At the GGA-PBEsol level, RbTlI2O6 (space group Pm) shows a formation enthalpy of -0.84 eV per atom.

At the HSE level, cubic Sn3CaSe4 (space group Pm-3m, #221) shows a calculated band-gap energy of 0.00 eV.

According to LDA, hexagonal diamond Si (space group P63/mmc) (-1% uniaxial strain along [0001]) has an average volume per atom of 19.5 Å^3/atom. As measured, unstrained Si (Fd-3m) has a volume of 20.02 Å³/atom (diffraction).

According to GGA-PBEsol, hexagonal Al2AgPtTi2 (space group P-6m2, #187) has an average volume per atom of 15.5 Å^3/atom.